{"compound": "tetragonal Sr₂RuNbO₆", "space_group": "P4/mbm, No. 127", "system": "neutral O monovacancy, O-rich conditions", "method": "r²SCAN", "E_f [eV]": 3.99}
{"compound": "tetragonal SrPd₄P₃", "space_group": "P4/mmm, No. 123", "method": "r²SCAN", "weighted surface energy of the Wulff shape [J m⁻²]": 0.73, "area fraction of the dominant facet family in the Wulff shape [%]": 35, "Wulff shape flatness": 1.01, "elongation of the equilibrium crystal shape": 1, "particle sphericity from the Wulff construction": 0.95, "formation energy of a 5 nm nanoparticle [eV per atom]": -0.617}
{"compound": "PbS2", "space_group": "I4/mcm", "method": "HSE06 with spin-orbit coupling where it matters, averaged at 300 K, over all directions", "HSE06 mean hole effective mass m_h* [m_0]": 0.17}
{"compound": "zvyagintsevite (Pd₃Pb)", "method": "GGA-PBEsol", "incompressibility [GPa]": 160}
{"compound": "orthorhombic La₃Zn₁₁ (123)", "space_group": "Immm, No. 71", "method": "r2SCAN+rVV10", "workfunction [eV]": 3.58}
{"compound": "monoclinic Fe₅Sn (201)", "space_group": "C2/m, No. 12", "method": "r²SCAN", "workfunction [eV]": 3.95}
{"compound": "Ag2InGaTe2Se2", "space_group": "C2", "system": "(001) surface", "method": "r²SCAN", "E_surf [J m⁻²]": 0.52}
{"compound": "Mg2Ge2As3P", "space_group": "C2", "method": "RPBE", "remark": "−0.09 eV on another face", "DFT (RPBE) adsorption energy for H* [eV]": -0.42}
{"compound": "SrAgP", "space_group": "P63/mmc", "method": "r²SCAN", "volume per atom [A^3/atom]": 23.3, "experimental value": "volume = 23.09 Å³/atom (diffraction)"}
{"compound": "orthorhombic Sc₅As₂Se₂", "space_group": "Cmce, No. 64", "method": "r²SCAN", "volume per atom [A^3/atom]": 19.7}
{"compound": "orthorhombic zirconium digermanide (021)", "space_group": "Cmcm, No. 63", "method": "r2SCAN+rVV10", "workfunction [eV]": 4.72}
{"compound": "tetragonal Ru₅ZnSi₄ (001)", "space_group": "P4/mmm, No. 123", "method": "RPBE", "DFT (RPBE) adsorption energy for N* [eV]": -0.23}